First-principles data

When neodymium iridium germanide (NdIrGe) [Pnma] is calculated with DFT (r2SCAN), the ρ(300 K) is 56.0 μΩ·cm.

When nickel polonide (NiPo) [P63/mmc] is calculated with PBEsol + SOC, the ρ(300 K) is 22.0 μΩ·cm.

We ran PBEsol + SOC on intermetallic BaCa2Ag2Sn2 [R-3m] and found that its ρ(300 K) is 60.0 μΩ·cm.

We ran DFT (r2SCAN) on SrCu2Si2 [I4/mmm] and found that its ρ(300 K) is 10.0 μΩ·cm.

We ran DFT (r2SCAN) on intermetallic CaZn2 [P63/mmc] and found that its ρ(300 K) is 23.0 μΩ·cm.

We ran DFT (r2SCAN) on platinum zinc phosphide (Pt5ZnP) [P4/mmm] and found that its ρ(300 K) is 19.0 μΩ·cm.

We ran DFT (r2SCAN) on strontium nickel germanide (SrNi3Ge2) [P63/mmc] and found that its ρ(300 K) is 13.0 μΩ·cm.

We ran PBEsol + SOC on intermetallic ThRhGa [P-62m] and found that its ρ(300 K) is 45.0 μΩ·cm.

When La8As4Se3S [R-3m] is calculated with DFT (r2SCAN), the ρ(300 K) is 21.0 μΩ·cm.

We ran DFT (r2SCAN) on intermetallic YNiGa2 [Cmcm] and found that its ρ(300 K) is 23.0 μΩ·cm.

We ran DFT (r2SCAN) on zirconium antimonide (ZrSb) [P213] and found that its ρ(300 K) is 23.0 μΩ·cm.

We ran DFT (PBEsol) on L21 TiCo2Ge and found that its ρ(300 K) is 42.0 μΩ·cm.

We ran DFT (r2SCAN) on ScAg2In [Fm-3m] and found that its ρ(300 K) is 20.0 μΩ·cm.

When HfPdGa [P-62c] is calculated with PBEsol + SOC, the ρ(300 K) is 210.0 μΩ·cm.

When strontium iridium germanide (SrIrGe3) [I4mm] is calculated with PBEsol + SOC, the ρ(300 K) is 29.0 μΩ·cm.

We ran DFT (r2SCAN) on scandium monosulfide (ScS) [P63/mmc] and found that its ρ(300 K) is 47.0 μΩ·cm. As measured, ScS (Fm-3m) has a resistivity of 20 μΩ cm (300 K).

We ran DFT (r2SCAN) on Sc5AsSe4 [Immm] and found that its ρ(300 K) is 36.0 μΩ·cm.

We ran DFT (r2SCAN) on intermetallic Ca3Pd [Pnma] and found that its ρ(300 K) is 26.0 μΩ·cm.

We ran DFT (r2SCAN) on intermetallic CaIn [Pm-3m] and found that its ρ(300 K) is 21.0 μΩ·cm.

When rock-salt ScBi [Fm-3m] is calculated with DFT (r2SCAN), the ρ(300 K) is 20.0 μΩ·cm.

When dihafnium sulfide (Hf2S) [P63/mmc] is calculated with PBEsol + SOC, the ρ(300 K) is 45.0 μΩ·cm.

When intermetallic Nd3Pt2 [R-3] is calculated with DFT (r2SCAN), the ρ(300 K) is 210.0 μΩ·cm.

We ran DFT (r2SCAN) on yttrium palladium arsenide (YPd5As) [P4/mmm] and found that its ρ(300 K) is 21.0 μΩ·cm.

When scandium copper germanide (ScCuGe) [P-62m] is calculated with DFT (r2SCAN), the ρ(300 K) is 39.0 μΩ·cm.